Calculated properties

Au3Cu, (111) film, thickness of about 9 Å, with substitution of the outermost Au by Ni by DFT-PBEsol (remark: doubtful) => mean density of states in a window of roughly ±0.2 eV centred on EF 1.246 states/eV per atom
ordered CdS0.5Se0.5 in P4/mmm, (110) facet, 11.0-Å-thick slab by PBE+D3 => conduction band minimum below the vacuum level 5.0 eV
Mg2CdO3 in P21/m by DFT-PBEsol => volume per atom 11 Å3/atom
TaVO5 in P2_1/m by DFT-PBE => volume per atom 13 Å3/atom [experiment: TaVO5 (Pnma): volume = 16.19 Å³/atom (diffraction)]